Simulation summary

Q: What does r²SCAN and r²SCAN+rVV10 give for K2AuBi (Cmcm)?
A: The electronic dielectric constant is 8.11, the lattice contribution to the static dielectric constant is 6.17, the refractive index is 2.85, the optical anisotropy Δn is 0.842, the below-gap reflectance is 0.231 and the electronic polarizability αe is 23.0 Å³ per formula unit.

Q: What does HSE give for KBiO2 (C2/c)?
A: The electronic dielectric constant is 3.77, the refractive index is 1.94, the optical anisotropy Δn is 0.291, the below-gap reflectance is 0.102 and the electronic polarizability αe is 8.76 Å³ per formula unit.

Q: What does r²SCAN give for ScSbO3 (R3m)?
A: The electronic dielectric constant is 4.36, the lattice contribution to the static dielectric constant is 7.27, the refractive index is 2.09, the optical anisotropy Δn is 0.118, the below-gap reflectance is 0.124 and the electronic polarizability αe is 9.33 Å³ per formula unit.

Q: What does HSE give for montroydite (HgO) (Pnma)?
A: The electronic dielectric constant is 5.15, the refractive index is 2.27, the optical anisotropy Δn is 0.405, the below-gap reflectance is 0.151 and the electronic polarizability αe is 4.44 Å³ per formula unit.
As measured, it has a refractive index of 2.37 (yellow) and a size of the birefringence of 0.28 (montroydite, at 671 nm, greatest minus least index, Li light).

Task: estimate the HSE result for CrTiMoO6 (P4_2nm).
Answer: electronic dielectric constant 6.59, refractive index 2.57, optical anisotropy Δn 0.129, below-gap reflectance 0.193 and electronic polarizability αe 14.7 Å³ per formula unit

Q: What does HSE give for SrTi4(PO4)6 (R-3)?
A: The electronic dielectric constant is 3.27, the refractive index is 1.81, the optical anisotropy Δn is 0.013, the below-gap reflectance is 0.083 and the electronic polarizability αe is 46.6 Å³ per formula unit.

Q: What does r²SCAN+U and HSE06 give for Bi6CoO8(SO4)2 (C2)?
A: The electronic dielectric constant is 4.15, the lattice contribution to the static dielectric constant is 18.5, the refractive index is 2.04, the optical anisotropy Δn is 0.157, the below-gap reflectance is 0.117 and the electronic polarizability αe is 44.3 Å³ per formula unit.

Q: What does HSE give for cubic Rb2KYF6?
A: The electronic dielectric constant is 1.93, the refractive index is 1.39, the optical anisotropy Δn is 0.000, the below-gap reflectance is 0.027 and the electronic polarizability αe is 11.4 Å³ per formula unit.

Task: estimate the r²SCAN and r²SCAN+rVV10 result for BaSrMgAsP (Cmc2_1).
Answer: electronic dielectric constant 7.50, lattice contribution to the static dielectric constant 7.71, refractive index 2.74, optical anisotropy Δn 0.021, below-gap reflectance 0.216 and electronic polarizability αe 23.7 Å³ per formula unit

Q: What does HSE give for Ti2Se9 (P-1)?
A: The electronic dielectric constant is 7.83, the refractive index is 2.80, the optical anisotropy Δn is 0.707, the below-gap reflectance is 0.224 and the electronic polarizability αe is 46.9 Å³ per formula unit.

Task: estimate the r²SCAN result for calcite CaCO3.
Answer: electronic dielectric constant 2.63, lattice contribution to the static dielectric constant 5.82, refractive index 1.62, optical anisotropy Δn 0.171, below-gap reflectance 0.056 and electronic polarizability αe 5.14 Å³ per formula unit
In experiments on it, the electronic permittivity is 2.63 (in the basal plane, infrared reflectance), the refractive index is 1.63 (powder, filler pigment) and the size of the birefringence is 0.172 (calcite, optically negative).

Q: What does HSE give for YCuSeS (P3m1)?
A: The electronic dielectric constant is 7.04, the refractive index is 2.65, the optical anisotropy Δn is 0.080, the below-gap reflectance is 0.205 and the electronic polarizability αe is 13.9 Å³ per formula unit.

Q: What does r²SCAN and r²SCAN+rVV10 give for BaMg2Bi2 (P-3m1)?
A: The electronic dielectric constant is 10.5, the lattice contribution to the static dielectric constant is 5.52, the refractive index is 3.24, the optical anisotropy Δn is 0.001, the below-gap reflectance is 0.279 and the electronic polarizability αe is 30.7 Å³ per formula unit.

Q: What does HSE give for CaAl4S7 (Pmn2_1)?
A: The electronic dielectric constant is 4.06, the refractive index is 2.01, the optical anisotropy Δn is 0.035, the below-gap reflectance is 0.113 and the electronic polarizability αe is 34.6 Å³ per formula unit.

Task: estimate the HSE result for Ba3(BO3)As (P6_3/mmc).
Answer: electronic dielectric constant 4.68, refractive index 2.16, optical anisotropy Δn 0.021, below-gap reflectance 0.135 and electronic polarizability αe 24.3 Å³ per formula unit

Q: What does r²SCAN+U and HSE06 give for NiIrSbO6 (P42nm)?
A: The electronic dielectric constant is 6.75, the lattice contribution to the static dielectric constant is 8.13, the refractive index is 2.60, the optical anisotropy Δn is 0.140, the below-gap reflectance is 0.197 and the electronic polarizability αe is 15.3 Å³ per formula unit.

Q: What does HSE give for Sr3Mo2N6 (Imm2)?
A: The electronic dielectric constant is 5.96, the refractive index is 2.44, the optical anisotropy Δn is 0.461, the below-gap reflectance is 0.176 and the electronic polarizability αe is 26.2 Å³ per formula unit.

Q: What does r²SCAN give for LiTaO3 (Cmcm) (remark: has imaginary modes)?
A: The electronic dielectric constant is 4.91, the refractive index is 2.21, the optical anisotropy Δn is 0.039, the below-gap reflectance is 0.143, the electronic polarizability αe is 7.31 Å³ per formula unit and the frequency of the highest polar LO mode is 875 cm-1.
Experimentally, LiTaO3 (R3c) has an electronic permittivity of 4.497 (single crystal, in the basal plane, 300 K, polarized infrared reflectivity), a refractive index of 2.18 and a size of the birefringence of 0.002 (stoichiometric, negative sign).

Task: estimate the r²SCAN result for SrZnPF (P4/nmm).
Answer: electronic dielectric constant 6.24, lattice contribution to the static dielectric constant 8.83, refractive index 2.50, optical anisotropy Δn 0.596, below-gap reflectance 0.183 and electronic polarizability αe 11.0 Å³ per formula unit

Q: What does r²SCAN give for Ag2CuPSe4 (I-4) (remark: has imaginary modes)?
A: The electronic dielectric constant is 10.2, the refractive index is 3.19, the optical anisotropy Δn is 0.034, the below-gap reflectance is 0.274, the electronic polarizability αe is 33.6 Å³ per formula unit and the frequency of the highest polar LO mode is 376 cm-1.

Task: estimate the r²SCAN+U+rVV10 and HSE06 result for TlFeBr4 (Pnna).
Answer: electronic dielectric constant 4.04, lattice contribution to the static dielectric constant 4.45, refractive index 2.01, optical anisotropy Δn 0.128, below-gap reflectance 0.113 and electronic polarizability αe 23.6 Å³ per formula unit

Task: estimate the r²SCAN+U and HSE06 result for SnV2O6 (C2/m).
Answer: electronic dielectric constant 5.69, lattice contribution to the static dielectric constant 18.1, refractive index 2.38, optical anisotropy Δn 0.391, below-gap reflectance 0.167 and electronic polarizability αe 14.7 Å³ per formula unit

Q: What does r²SCAN give for Zn2SiSe4 (I-42m)?
A: The electronic dielectric constant is 6.12, the lattice contribution to the static dielectric constant is 2.85, the refractive index is 2.47, the optical anisotropy Δn is 0.033, the below-gap reflectance is 0.180 and the electronic polarizability αe is 25.3 Å³ per formula unit.

Q: What does r²SCAN and r²SCAN+rVV10 give for InSb3S6 (P2_1/m)?
A: The electronic dielectric constant is 7.63, the lattice contribution to the static dielectric constant is 17.6, the refractive index is 2.76, the optical anisotropy Δn is 0.566, the below-gap reflectance is 0.219 and the electronic polarizability αe is 45.5 Å³ per formula unit.